Simulation summary

PBE+D3(BJ) gives Se substituting for N (site 2 of 4) in In5GaN6 (Pmm2) (1 in 12) (remark: doubtful: it includes the strain energy of another functional's geometry) a substitutional energy of 0.73 eV.

PBE gives normal spinel Mg2SnO4 (Fd-3m) a formation energy per atom of -2.22 eV per atom.

PBEsol gives the (001) surface of In2MoO6 (P42/mnm) (19.3 Å film) an ionization potential (IP) of 4.52 eV.

PBE+D3 gives a sheet of Sn2S3Se (Pmc21) (1 layer) (remark: doubtful: it includes the strain energy of another functional's geometry) a formation energy per atom of -0.39 eV per atom.

PBEsol predicts that neutral interstitial C in RuCuAl4 (P4/mmm) (24-atom cell) has an average DOS within approximately ±0.4 eV of the Fermi level of 0.338 states/eV per atom.

revTPSS predicts that C substituting for B in YB6 (yttrium hexaboride) (Pm-3m) (8.33% C) has an average DOS within approximately ±0.4 eV of the Fermi level of 0.166 states/eV per atom.

vdW-DF gives a neutral In monovacancy (site 2 of 3) in ScInN2 (P3m1) (36-atom cell) (remark: doubtful) a net magnetic moment of the simulation cell (spin only) of 0.257 μ_B and a highest spin moment of any atom of 0.035 μ_B.

PBE predicts that the (100) Sc5AlN6 surface (C2/m) (20.1 Å film) has an electron affinity (EA) of 3.26 eV.

PBE predicts that Ti substituting for Ta (site 4 of 4) in Ta3S2 (Aem2) (1 in 24) has a substitutional energy of -0.36 eV.

SevenNet-l3i5 (machine-learned potential) gives Pt substituting for Ni in cubic Laves phase HfNi2 (1 in 16) a substitutional energy of -0.69 eV.

PBE+D3(BJ) gives Se (elemental selenium) (C2) a calculated electronic band gap of 0.45 eV. As measured, Se (P3121) has a band gap of 1.85 eV.

PBEsol gives Cl substituting for O (next to 1 Al, 1 Ga and 2 Sc) in Sc2GaAlO6 (Cm) (1 in 24) a net magnetic moment of the simulation cell (spin only) of 0.926 μ_B and a highest spin moment of any atom of 0.153 μ_B.

PBEsol gives S substituting for Ge in SiGe (Imm2) (1 in 16) a cell length a of 3.897 Å, a b lattice parameter of 6.778 Å, a c of 6.621 Å, an average distance from the dopant site to its 4 nearest neighbors of 2.563 Å and an atomic volume change ΔΩ/Ω0 of -3.619 %.

PET-OMat-S (machine-learned potential) gives the (010) pyrite-type palladium diselenide surface (6.3 Å film) a surface energy γ of 0.18 J m-2.

PBE predicts that the (001) surface of Pd (Fm-3m) (11.6 Å film) has a surface energy γ of 1.52 J m-2. Experiment gives Pd (fcc, Fm-3m) a mean surface energy of 2.1 J/m².

PBE predicts that Ge2Si2C (Cm) has an average DOS within approximately ±0.4 eV of the Fermi level of 0.152 states/eV per atom.